Bi1 In1 O3 (P2/m) | DFT (PBEsol) (remark: doubtful) | hole mass (harmonic mean over directions) 1.153 m_e
Hf1 Se6 Ta1 Ti1 (P3m1) | optB88-vdW (remark: doubtful: it includes the strain energy of another functional's geometry) | formation energy -1.11 eV per atom
Be1 Te2 Zn1 (Pm), Pm order with 58% unlike pairs | MACE-MPA-0 (machine-learned potential) | formation energy -0.43 eV per atom
As1 La1 O4 (I41/amd), -2% biaxial strain in the (001) plane | HSEsol | calculated smallest direct gap 6.079 eV
Ga1 Sb1 (Pa-3), +0.8% biaxial strain in the (111) plane | PET-OMAD-S (machine-learned potential) | volume 26.3 Å³ per atom
Al1 In1 La4 Rh4 (C2/m) | optPBE-vdW | volume 23.3 Å³ per atom
Cu1 Ga1 S2 (R-3m) | mBEEF (remark: doubtful: it includes the strain energy of another functional's geometry) | formation energy -0.42 eV per atom
Ag2 Cu1 Li3 (Amm2) | HSE06 hybrid DFT | density of states within about 0.2 eV of the Fermi level 0.267 states/eV per atom
Hf3 N8 Ta5 (Amm2) | TM | formation energy -1.41 eV per atom
Br2 F4 Pb3 (P-3m1) | r2SCAN meta-GGA | volume 23.5 Å³ per atom
Ca1 Cl6 In2 Pb1 (R3) | PET-OMAD-S (machine-learned potential) | volume 31.0 Å³ per atom
Cd2 Li2 Rb1 Te4 Tl1 (C222) | DFT-LDA | volume 28.2 Å³ per atom
MgHf4TiNi6 (Imm2) | r2SCAN meta-GGA | lattice constant a 4.373 Å | lattice constant b 6.278 Å | lattice constant c 13.24 Å | density 10.40 g/cm³ | mean distance to the nearest neighbour 2.589 Å | shortest distance from Ni to its first shell of neighbours 2.505 Å
Mg1 Y2 (I4/mmm) | r2SCAN meta-GGA | density 3.765 g/cm³ | mean distance to the nearest neighbour 3.282 Å | lattice constant a 3.757 Å | lattice constant c 12.63 Å | mean distance from the Y site to its 14 nearest neighbours 3.635 Å
Al2 Cu2 S1 Se2 Te1 (P1) | r2SCAN0 | calculated band gap 3.09 eV
Al2 As1 In4 P5 (P3m1) | HSE06 hybrid DFT | calculated band gap 1.56 eV
Al4 C6 Ti3 (R-3m) | r2SCAN meta-GGA | volume 10.8 Å³ per atom
Sc2Ni9Ga (P4/mmm) | MACE-MPA-0 (machine-learned potential) | volume 12.4 Å³ per atom
chalcopyrite CdSnP2 | HSE06 hybrid DFT | lattice constant a 5.932 Å | lattice constant c 11.58 Å | density 4.776 g/cm³ | mean distance to the nearest neighbour 2.532 Å | shortest distance from P to its first shell of neighbours 2.516 Å | longest distance from P to its first shell of neighbours 2.582 Å; vs measured: a = 5.9, c = 11.513 Å (X-ray diffraction), density 4.86 g/cm³ (chalcopyrite, from lattice constants)
C6 V1 Zr5 (C2/m), on the lattice of HfZr5C6 | r2SCAN meta-GGA | calculated band gap 0.00 eV
Ga4 Si1 Sr2 Zn3 (P-4m2) | DFT (PBEsol) | formation energy -0.35 eV per atom
L12 Fe3Ga (Pm-3m), +1.5% uniaxial strain along [111] | LDA (VWN) | magnetic moment 1.69 μB per atom
Hf1 O8 Si2 Zr1 (P-42m) | DSH | calculated smallest direct gap 5.158 eV | median energy of the optical transitions 11.96 eV
C1 Cr4 Cu2 N1 (Pmm2) | MS1 (remark: doubtful) | density of states within about 0.2 eV of the Fermi level 0.553 states/eV per atom | spin polarisation near the Fermi level 23.15 % | largest spin moment on one atom 2.518 μB